DFT results

1. Cu9CeMg2 (P6_3/mmc, no. 194), -3% biaxial strain in the (11-20) plane: r²SCAN DOS within ~0.4 eV of EF 0.726 states/eV per atom
2. Al2NiCo (P4/mmm, no. 123), at 12 GPa: r²SCAN DOS within ~0.2 eV of EF 0.486 states/eV per atom, mean magnitude of the group velocity on the Fermi surface 4.187 10⁵ m/s
3. CPH6F, atomically thin sheet: PBE+D2 hole effective mass (harmonic mean over directions) 3.092 m0
4. HfSnS4, sheet, +4.5% uniaxial strain along a shortest lattice vector, other dimensions held: GGA-PBEsol avg. NN distance rNN 2.570 Å, geometric thickness (center to center of the outermost atoms) 2.861 Å, shortest S–neighbor distance in the first coordination shell 2.566 Å, maximum distance from S to its first-shell neighbors 2.595 Å
5. SiGe7 (Cm), +1% biaxial strain in the (010) plane: Tersoff (force field) E_strained − E_unstrained 2.435 meV/atom, mean in-plane normal stress in the tension-positive convention 1.722 GPa
6. Bi4Ti3O12 (C2/m): GGA-PBE atomic volume 13 Å³/atom [experimental value: Bi4Ti3O12 (Fmmm): volume 12.97 Å³/atom (diffraction)]
7. Sn6O5Se (Amm2, no. 38): rev-vdW-DF2 atomic volume 20 Å³/atom
8. lanthanum ferrite (LaFeO3) (Pm-3m, no. 221), at 3 GPa: GGA-PBEsol atomic volume 11 Å³/atom [experimental value: LaFeO3 (Pnma) at ambient pressure: volume 12.11 Å³/atom (diffraction)]
9. Ni6WTa (P-6m2, no. 187), -0.8% biaxial strain in the (0001) plane: r²SCAN lattice constant a 5.015 Å, c lattice constant 4.296 Å, crystal density 12.72 g/cm^3, avg. NN distance rNN 2.486 Å, shortest Ni–neighbor distance in the first coordination shell 2.453 Å, maximum distance from Ni to its first-shell neighbors 2.608 Å
10. ordered Mg0.75Cd0.125Zn0.125Se (C2/m, no. 12): HSE06@PBE computed smallest direct gap 1.414 eV
11. ordered Mg0.75Zn0.25O (P4/mmm, no. 123): GGA-PBE crystal density 4.308 g/cm^3, avg. NN distance rNN 2.124 Å, lattice constant a 3.022 Å, c lattice constant 8.538 Å, shortest Zn nearest-neighbor distance 2.137 Å
12. stannite SnCdAg2S4: PBEsol+D3 ΔHf -0.4 eV/atom [experimental value: SnCdAg2S4 (phase not stated): formation enthalpy -383.3 kJ/mol (298 K)]
13. AlB3N3P (P3m1, no. 156): PBE+D3(BJ) CBM effective mass 0.70 m0
14. Nb2VHfN4 (Pmm2, no. 25), on the lattice of HfTiNb2N4: r²SCAN DOS within ~0.2 eV of EF 0.429 states/eV per atom
15. La-123 (Ba2LaCu3O7) (Pmmm, no. 47), +2% biaxial strain in the (001) plane, other dimensions held: GGA-PBEsol DOS within ~0.4 eV of EF 0.487 states/eV per atom
16. Y2Ga3Al2N7 (R3m), on the lattice of Y2Sc3Al2N7: GGA-PBEsol computed band gap Eg 0.8 eV
17. HfHgCO (P3m1, no. 156): mBJ CBM effective mass 0.44 m0
18. Si5CGe4 (R3m, no. 160), +1% uniaxial strain along [0001]: MACE-MPA-0 (machine-learned potential) E_strained − E_unstrained 0.765 meV/atom, applied uniaxial stress (σ > 0 for tension) 1.245 GPa
19. ordered Sn0.5Ge0.25Si0.25O2 (C2/m, no. 12): rigid-ion Morse (force field) vt (polycrystal) 4.408 km s⁻¹, elastic Debye temperature θD 670.3 K
20. ordered In0.5Ga1.5O3 (Cm, no. 8), +0.75% uniaxial strain along [010]: SevenNet-0 (machine-learned potential) E_strained − E_unstrained 0.413 meV/atom, applied uniaxial stress (σ > 0 for tension) 1.481 GPa
21. ordered YGa0.5In0.5N2 (I-4m2, no. 119): GGA-PBE CBM effective mass 0.21 m0
22. La2BiAlO6 (I4/m): GGA-PBEsol CBM effective mass 0.91 m0
23. NiCoRuSi6 (Imm2, no. 44): r²SCAN (remark: doubtful: it includes the strain energy of another functional's geometry) ΔHf -0.4 eV/atom
24. V3TaO8 (Amm2, no. 38): HSEsol highest spin moment of any atom 1.653 Bohr magnetons
25. ScBAl2N4 (P-42m): GGA-PBEsol atomic volume 10 Å³/atom
26. Nb4BCTe2 (P-3m1, no. 164): r²SCAN DOS within ~0.2 eV of EF 0.476 states/eV per atom
27. In2SbF (P-6m2, no. 187): rev-vdW-DF2 lattice constant a 3.312 Å, c lattice constant 20.86 Å, crystal density 6.208 g/cm^3, avg. NN distance rNN 2.851 Å, shortest In–neighbor distance in the first coordination shell 2.409 Å, maximum distance from In to its first-shell neighbors 3.328 Å
28. SnMgSb2 (R3m, no. 160): LDA ΔHf -0.1 eV/atom
29. ordered Hf0.5Ti0.5SSe, atomically thin sheet: r²SCAN (remark: doubtful: it includes the strain energy of another functional's geometry) ΔHf -1.5 eV/atom
30. Ag2TaNbO6 (R3), +3% biaxial strain in the (0001) plane: GGA-PBEsol E_strained − E_unstrained 14.27 meV/atom, mean in-plane normal stress in the tension-positive convention 6.374 GPa
31. PbVS2 (P6_3/mmc, no. 194), -3% biaxial strain in the (11-20) plane: GGA-PBEsol E_strained − E_unstrained 23.40 meV/atom, mean in-plane normal stress in the tension-positive convention -6.439 GPa
32. CdSiCTe (P3m1, no. 156): MACE-MPA-0 (machine-learned potential) G_Hill 12.41 GPa, VRH Young's modulus 34.43 GPa, single-crystal elastic constant C11 62.49 GPa, single-crystal elastic constant C12 47.45 GPa, single-crystal elastic constant C13 32.53 GPa, single-crystal elastic constant C33 113.2 GPa